Simulation summary

Within WC, the (010) surface of IrNiGaBi [Pmn21] (10.5 Å film) is found to have a density of states within about 0.2 eV of the Fermi level of 0.647 states/eV per atom.
Within DFT (LDA), the (110) surface of delta′-Ti2N [I41/amd] (7.3 Å film) is found to have a density of states within about 0.2 eV of the Fermi level of 0.892 states/eV per atom.
The (100) surface of monoclinic CoGe [C2/m] (17.1 Å film) was studied in DFT-PBE, where its density of states within about 0.2 eV of the Fermi level equals 0.668 states/eV per atom.
Mn3Ge [Pm-3m, cubic] was studied in DFT-PBE, where its density of states within about 0.2 eV of the Fermi level equals 1.065 states/eV per atom, its mean Fermi velocity equals 1.958 10⁵ m/s, its spin polarisation near the Fermi level equals 58.98 % and its largest spin moment on one atom equals 1.693 μB. Experimentally, Mn3Ge (P63/mmc) has an ordered moment of 2.2 μB (for Mn, give or take 0.1, at 10 K, by polarised neutron diffraction, on a single crystal).